CsAgO in I4/mmm; DFT-r2SCAN; volume: 27.2 Å³/atom; vs experimental value: volume = 26.96 Å³/atom (diffraction)